Formula  Symmetry  Case  Theory  Remark  Result  measured
CaPbC₂O₆  R3̄  -  LDA+U  -  mean atomic volume 13 Å³ per atom  -
tellurium-I  -  biaxial ε∥ = -1%, (0001) plane  PBEsol+D3(BJ)  without LO-TO splitting  ω_max(Γ) 126 cm^-1  unstrained Te (hexagonal (trigonal) tellurium, P3121): highest zone-centre phonon = 141.1 cm⁻¹ (Raman)
CoPdPAs  Pmm2  -  WC  doubtful: it includes the strain energy of another functional's geometry  formation energy per atom -0.3 eV per atom  -
Ga4Te2SeS  P3m1  -  PET-OMAD-S+D3(BJ) (machine-learned potential)  -  mean atomic volume 25 Å³ per atom  -